Simulation summary

tetragonal Bi2TiAlO6 (space group I4/m, tetragonal); MACE-MPA-0 (machine-learned potential) (remark: without LO-TO splitting); top zone-centre optical mode 614 1/cm
ZrO2 (space group Pca21); GGA-PBEsol; formation energy per atom -3.55 eV per atom [expt.: ZrO2 (P21/c): formation enthalpy -1101 kJ/mol (at 298.15 K)]
Gd<sub>2</sub>SeP (space group R-3m), +0.5% biaxial strain in the (0001) plane; GGA-PBEsol; lattice parameter a 4.039 Å; cell length c 19.86 Å; D<sub>calc</sub> 7.536 g/cc; average nearest-neighbor distance 2.829 Å; minimum distance from Se to its nearest neighbors 2.924 Å; longest Se bond length in the first coordination shell 2.924 Å
Fe (space group Fm-3m); GGA-PBEsol (remark: doubtful); DOS within ~0.2 eV of E<sub>F</sub> 1.601 states/eV per atom; average v<sub>F</sub> 3.779 10⁵ m/s